Simulation summary

Task: estimate the optB88-vdW result for B2 RuTa.
Answer: volume 16.0 Å³ per atom
As measured, it has a volume of 16.19 Å³/atom (diffraction).

Task: estimate the PBEsol result for Li₄C₂PN₃ [Amm2, orthorhombic] (+1.2% strain applied along the [001] axis).
Answer: volume 14.4 Å³ per atom

Task: estimate the PET-MAD-S 1.6 (machine-learned potential) result for MgSiAs₂O₈ [Amm2, orthorhombic].
Answer: volume 11.1 Å³ per atom

Q: What does PBEsol give for L10 MnGa [P4/mmm, tetragonal]?
A: The volume is 12.9 Å³ per atom.